First-principles data

MgScAl6 (P4/mmm), -0.5% biaxial strain in the (001) plane; MS-B86bl; cell volume per atom 17.5 Å³ per atom
Ir₂Ga₂Sn (No. 164); HSE06; cell volume per atom 17.1 Å³ per atom
CaAuSb (No. 186), +1.6% biaxial strain in the (10-10) plane; PBEsol; cell volume per atom 24.1 Å³ per atom; vs lab value: unstrained CaAuSb (P63/mmc): volume = 23.85 Å³/atom (diffraction)
BaGd₂Se₃ (No. 12); HSE06; cell volume per atom 27.7 Å³ per atom
CeIrAl4Ga2 (P4/mmm), at 3 GPa; r2SCAN-L; cell volume per atom 17.8 Å³ per atom
SbS₂ (No. 12); PET-OMAD-S+D3(BJ) (machine-learned potential); cell volume per atom 22.4 Å³ per atom
Mn2IrCo2PdGa2 (P-4m2), at 2 GPa; SevenNet-l3i5 (machine-learned potential); cell volume per atom 13.1 Å³ per atom
CoPtNi₃Al₅ (No. 107), -3% biaxial strain in the (001) plane; r2SCAN; cell volume per atom 12.0 Å³ per atom
2H-Ge, +3% biaxial strain in the (11-20) plane; LDA; cell volume per atom 23.4 Å³ per atom; vs lab value: unstrained Ge (Fd-3m): volume = 22.64 Å³/atom (298 K, diffraction)
Y₃GaSe₂ (No. 71), at 6 GPa; PBEsol; cell volume per atom 22.0 Å³ per atom
Co₂Pt (No. 63), -2.4% uniaxial strain along [100]; r2SCAN+rVV10; cell volume per atom 12.2 Å³ per atom
AlB₂N₃ (No. 12); rev-vdW-DF2; cell volume per atom 10.3 Å³ per atom
In5Ga3Te4Se4 (P3m1), -1.5% biaxial strain in the (0001) plane; rev-vdW-DF2; cell volume per atom 30.4 Å³ per atom
GaAl₃P₃Bi (No. 160); HSE06; cell volume per atom 22.9 Å³ per atom
MoAu₄Ni₃ (No. 139), at 6 GPa; PET-OMat-S (machine-learned potential); cell volume per atom 14.4 Å³ per atom
Ag₇In (No. 225); SCAN+rVV10; cell volume per atom 17.3 Å³ per atom